Computed values

r2SCAN gives NbNi4Sn in F-43m, #216 a density of states N(E) averaged over approximately E_F ± 0.2 eV of 0.536 states/eV per atom, a spin polarization P close to the Fermi level of -30.36 % and a maximum spin magnetic moment on a single atom of 0.293 Bohr magnetons.
PBEsol predicts that rock-salt LaTe in Fm-3m has a density of states N(E) averaged over approximately E_F ± 0.2 eV of 0.670 states/eV per atom and an average electron speed at the Fermi level of 6.661 10⁵ m/s.
PBE predicts that FeAl in Pm-3m (+2% uniaxial strain along [001]) has a density of states N(E) averaged over approximately E_F ± 0.2 eV of 1.115 states/eV per atom, an average electron speed at the Fermi level of 2.978 10⁵ m/s, a spin polarization P close to the Fermi level of -78.49 %, a maximum spin magnetic moment on a single atom of 0.825 Bohr magnetons, an E(ε) − E(0) of 2.287 meV/atom and a uniaxial normal stress (compression negative) of 2.791 GPa. Experimentally, unstrained FeAl (Pm-3m) has an ordered moment of 0 μB (for Fe).
PBEsol gives Ti3CoSi4 in Pmmm (at 16 GPa) a density of states N(E) averaged over approximately E_F ± 0.2 eV of 0.957 states/eV per atom and a maximum spin magnetic moment on a single atom of 0.000 Bohr magnetons.
optB88-vdW gives MoPBr in P-6m2, #187 (at 3 GPa) a density of states N(E) averaged over approximately E_F ± 0.2 eV of 0.956 states/eV per atom.
r2SCAN gives Ti2TaW3 in P3m1, #156 a density of states N(E) averaged over approximately E_F ± 0.2 eV of 0.962 states/eV per atom.
PBE predicts that Nb2Mo2Se5S in Pm, #6 (+1.6% biaxial strain in the (001) plane) has a density of states N(E) averaged over approximately E_F ± 0.2 eV of 0.437 states/eV per atom, an E(ε) − E(0) of 2.923 meV/atom and a mean biaxial stress (tension positive) of 1.497 GPa.
PBEsol gives a 2D slab of titanium trifluoride (TiF3) (-2% biaxial strain in its plane) (remark: doubtful: two programs disagree under PBEsol) a density of states N(E) averaged over approximately E_F ± 0.2 eV of 0.991 states/eV per atom.
LAK gives SiMoN2 in P3m1, #156 a density of states N(E) averaged over approximately E_F ± 0.2 eV of 0.107 states/eV per atom.
revTPSS predicts that WMoN2 in P-3m1, #164 has a density of states N(E) averaged over approximately E_F ± 0.2 eV of 0.429 states/eV per atom and an average electron speed at the Fermi level of 7.461 10⁵ m/s.
PBE gives CsCl-type SiRu in Pm-3m a density of states N(E) averaged over approximately E_F ± 0.2 eV of 0.148 states/eV per atom.
PBE gives PbTi2SnS6 in P4/mmm, #123 (remark: doubtful) a density of states N(E) averaged over approximately E_F ± 0.2 eV of 0.260 states/eV per atom.
PBE predicts that CsCl-type CoSi in Pm-3m has a density of states N(E) averaged over approximately E_F ± 0.2 eV of 0.829 states/eV per atom, an average electron speed at the Fermi level of 2.491 10⁵ m/s, a spin polarization P close to the Fermi level of -57.83 % and a maximum spin magnetic moment on a single atom of 0.604 Bohr magnetons.
PBE predicts that TiWZn6 in P4/mmm, #123 (+3% biaxial strain in the (001) plane) has a density of states N(E) averaged over approximately E_F ± 0.2 eV of 0.382 states/eV per atom.
rVV10 predicts that Pt2Si3C3Sn2 in P3m1 (-1.2% biaxial strain in the (11-20) plane) has a density of states N(E) averaged over approximately E_F ± 0.2 eV of 0.262 states/eV per atom, an E(ε) − E(0) of 3.605 meV/atom and a mean biaxial stress (tension positive) of -3.406 GPa.
RPBE gives Li4CoZnIn2 in R3m, #160 a density of states N(E) averaged over approximately E_F ± 0.2 eV of 0.450 states/eV per atom.
PW91 predicts that HfZr2Al in Fm-3m has a density of states N(E) averaged over approximately E_F ± 0.2 eV of 1.401 states/eV per atom and an average electron speed at the Fermi level of 2.529 10⁵ m/s.
r2SCAN+D3(BJ) gives tin monophosphide (SnP) in P-3m1, #164 a density of states N(E) averaged over approximately E_F ± 0.2 eV of 0.182 states/eV per atom and an average electron speed at the Fermi level of 4.930 10⁵ m/s.
rSCAN gives aluminum diboride (AlB2) in P6/mmm, #191 (+2.25% biaxial strain in the (10-10) plane) (remark: doubtful) a density of states N(E) averaged over approximately E_F ± 0.2 eV of 0.122 states/eV per atom.
LDA gives CdHgH2F2 in Cmmm, #65 a density of states N(E) averaged over approximately E_F ± 0.2 eV of 0.156 states/eV per atom.
PBEsol gives WMo in Cmmm, #65 a density of states N(E) averaged over approximately E_F ± 0.2 eV of 0.534 states/eV per atom and an average electron speed at the Fermi level of 7.763 10⁵ m/s.
PBE gives rhombohedral Sb in R-3m (-1% biaxial strain in the (10-10) plane) (remark: doubtful) a density of states N(E) averaged over approximately E_F ± 0.2 eV of 0.064 states/eV per atom.
LAK predicts that Fe2ZrSi2 in I4/mmm has a density of states N(E) averaged over approximately E_F ± 0.2 eV of 0.525 states/eV per atom.
PBEsol gives Hg5Te3S2 in I4/mmm, #139 (on the lattice of In5Te3S2) a density of states N(E) averaged over approximately E_F ± 0.2 eV of 0.519 states/eV per atom.
PBEsol predicts that Pt3Ge2 in Cmcm, #63 (+2.4% uniaxial strain along [010]) has a density of states N(E) averaged over approximately E_F ± 0.2 eV of 0.398 states/eV per atom, an E(ε) − E(0) of 3.767 meV/atom and a uniaxial normal stress (compression negative) of 3.267 GPa.
vdW-DF-cx gives InGa4PSb4 in R3m, #160 (+2% biaxial strain in the (10-10) plane) a density of states N(E) averaged over approximately E_F ± 0.2 eV of 0.071 states/eV per atom.
PBEsol predicts that NaIn3 in Pm-3m, #221 (on the lattice of NaPb3) (remark: doubtful: the k-mesh, or the interpolation on it, may be too coarse) has a density of states N(E) averaged over approximately E_F ± 0.2 eV of 0.537 states/eV per atom.
LDA predicts that Fe3Ag in Pm-3m, #221 has a density of states N(E) averaged over approximately E_F ± 0.2 eV of 1.152 states/eV per atom, a spin polarization P close to the Fermi level of -2.19 %, an isotropic shear modulus μ (Hill approximation) of 81.08 GPa, a Young's modulus (Voigt–Reuss–Hill average) of 206.5 GPa, an elastic stiffness coefficient c11 of 203.2 GPa and an elastic stiffness coefficient c12 of 125.9 GPa.
PBEsol gives PtPdNi2Si4 in Pm, #6 (-2% biaxial strain in the (010) plane) a density of states N(E) averaged over approximately E_F ± 0.2 eV of 0.308 states/eV per atom, an E(ε) − E(0) of 6.048 meV/atom and a mean biaxial stress (tension positive) of -3.704 GPa.
PBE predicts that a 2D slab of zirconium ditelluride (ZrTe2) (-0.5% uniaxial strain along a shortest lattice vector) has a density of states N(E) averaged over approximately E_F ± 0.2 eV of 0.307 states/eV per atom, an E(ε) − E(0) of 0.153 meV/atom and an in-plane uniaxial stress (+ tensile, − compressive) of -0.170 N/m.
r2SCAN+rVV10 gives Mg7Mn in Fm-3m, #225 (remark: not the ground state) a density of states N(E) averaged over approximately E_F ± 0.2 eV of 0.560 states/eV per atom, a spin polarization P close to the Fermi level of -27.61 % and a maximum spin magnetic moment on a single atom of 4.170 Bohr magnetons.
LAK predicts that TiNi2In in Fm-3m, #225 has a density of states N(E) averaged over approximately E_F ± 0.2 eV of 0.846 states/eV per atom and an average electron speed at the Fermi level of 3.019 10⁵ m/s.